Computed values

Task: estimate the r2SCAN result for CaBi2SiO6 [P-1].
Answer: theoretical smallest direct gap 3.44 eV

Task: estimate the r2SCAN result for YTa3N6 [P21/m].
Answer: theoretical smallest direct gap 1.51 eV

Task: estimate the r2SCAN+U result for MgNiMnO4 [Cmmm].
Answer: theoretical smallest direct gap 2.57 eV

Task: estimate the r2SCAN result for Zn$_2$TiWN$_4$ [R3m].
Answer: theoretical smallest direct gap 0.53 eV

Task: estimate the r2SCAN result for beta-Bi$_2$O$_3$.
Answer: theoretical smallest direct gap 2.08 eV
Experimentally, it has a band gap of 2.58 eV (β, tetragonal).

Task: estimate the HSE06 result for V$_3$(PO$_4$)$_2$ [Cmce].
Answer: theoretical smallest direct gap 3.59 eV, volumetric mass density 4.25 g cm⁻³ and E$_{hull}$ (compound itself excluded from the hull) 44 meV per atom

Task: estimate the r2SCAN result for ZrTiVO6 [Pca21].
Answer: theoretical smallest direct gap 0.43 eV

Q: What does HSE06 give for lead titanium rhenium oxide (Pb₂TiReO₆) [No. 12]?
A: The theoretical smallest direct gap is 1.60 eV.

Q: What does r2SCAN give for V2O [C2/m]?
A: The theoretical smallest direct gap is 0.30 eV.

Q: What does HSE06 give for Na$_2$WS$_4$ [Fd$\bar{3}$m]?
A: The theoretical smallest direct gap is 2.62 eV, the theoretical band-gap energy (incl. SOC) is 2.61 eV, the volumetric mass density is 3.44 g cm⁻³ and the E$_{hull}$ (compound itself excluded from the hull) is 86 meV per atom.

Q: What does HSE06 give for VBO$_4$ [I4$_1$/amd]?
A: The theoretical smallest direct gap is 2.49 eV and the volumetric mass density is 4.46 g cm⁻³.

Q: What does HSE06 give for Na2Se2O7 [C2/c]?
A: The theoretical smallest direct gap is 5.36 eV, the volumetric mass density is 3.26 g cm⁻³ and the E$_{hull}$ (compound itself excluded from the hull) is 26 meV per atom.

Q: What does HSE06 give for Sc$_2$Te$_3$ [Fddd]?
A: The theoretical smallest direct gap is 0.60 eV.

Q: What does r2SCAN+rVV10 give for TiWO$_5$ [P$\bar{1}$]?
A: The theoretical smallest direct gap is 1.85 eV.

Q: What does HSE06 give for ClO$_2$F [P2$_1$2$_1$2$_1$]?
A: The theoretical smallest direct gap is 5.44 eV.

Task: estimate the HSE06 result for BePdF$_6$ [P2$_1$/c].
Answer: theoretical smallest direct gap 3.74 eV

Task: estimate the r2SCAN result for MgAu$_2$GeS$_4$ [P$\bar{4}$2c].
Answer: theoretical smallest direct gap 2.62 eV

Task: estimate the r2SCAN result for ScSbO$_4$ [Cmmm].
Answer: theoretical smallest direct gap 2.35 eV

Q: What does HSE06 give for ZnO [P6$_3$/mmc]?
A: The theoretical smallest direct gap is 2.23 eV.
When ZnO (P63mc) is measured, the band gap is 3.2 eV (300 K).

Task: estimate the HSE06 result for Cd2Au2S3 [F222].
Answer: theoretical smallest direct gap 1.04 eV

Q: What does HSE06 give for MgInAlSiAs$_4$ [I$\bar{4}$]?
A: The theoretical smallest direct gap is 1.95 eV, the volumetric mass density is 4.20 g cm⁻³ and the E$_{hull}$ (compound itself excluded from the hull) is 5 meV per atom.

Task: estimate the HSE06 result for BeB2O4 [P21/m].
Answer: theoretical smallest direct gap 9.50 eV

Q: What does HSE06 give for CaFe$_2$O$_4$ [P1]?
A: The theoretical smallest direct gap is 3.23 eV.
In the lab, CaFe2O4 (orthorhombic, Pnma) shows a band gap of 1.9 eV.

Task: estimate the HSE06 result for CuSiO$_3$ [Pmma].
Answer: theoretical smallest direct gap 4.57 eV, volumetric mass density 3.65 g cm⁻³ and E$_{hull}$ (compound itself excluded from the hull) 12 meV per atom
Experiment gives CuSiO3 (dehydrated dioptase, R-3) a band gap of 3.52 eV (powder, 300 K, UV-VIS reflectance).

Task: estimate the HSE06 result for CdIn$_2$S$_4$ [Fd$\bar{3}$m].
Answer: theoretical smallest direct gap 2.34 eV and theoretical band-gap energy (incl. SOC) 2.21 eV
When it is measured, the smallest direct gap is 2.62 eV (300 K, absorption) and the band gap is 2.3 eV (thiospinel, powder, UV-vis/NIR diffuse reflectance).

Q: What does HSE06 give for K$_2$CoO$_3$ [Cmme]?
A: The theoretical smallest direct gap is 3.06 eV.

Q: What does r2SCAN give for SiO$_2$ [C2]?
A: The theoretical smallest direct gap is 6.38 eV.
In the lab, SiO2 (P42/mnm) shows an optical gap of 8.75 eV (single crystal, 290 K, optical absorption threshold).

Task: estimate the r2SCANh result for Mg$_3$Sb$_2$ [I4$_1$/acd].
Answer: theoretical smallest direct gap 1.96 eV, theoretical band-gap energy (incl. SOC) 1.75 eV, volumetric mass density 3.59 g cm⁻³ and E$_{hull}$ (compound itself excluded from the hull) -129 meV per atom
In the lab, Mg3Sb2 (α, P-3m1) shows a band gap of 0.82 eV (298 K) and a density of 4.01 g/cm³ (calculated from X-ray cell).

Q: What does HSE06 give for Ti$_2$GeO$_6$ [Ibam]?
A: The theoretical smallest direct gap is 5.67 eV.

Q: What does HSE06 give for CuO [C2/c]?
A: The theoretical smallest direct gap is 3.28 eV, the volumetric mass density is 6.56 g cm⁻³ and the E$_{hull}$ (compound itself excluded from the hull) is 48 meV per atom.
In experiments on CuO (monoclinic, C2/c), the density is 6.4 g/cm³ (298 K).

Q: What does HSE06 give for Cs2KMg3P3 [P4/nmm]?
A: The theoretical smallest direct gap is 2.02 eV and the theoretical band-gap energy (incl. SOC) is 2.00 eV.

Task: estimate the HSE06 result for PbHfO4 [P2/c].
Answer: theoretical smallest direct gap 3.27 eV and theoretical band-gap energy (incl. SOC) 3.19 eV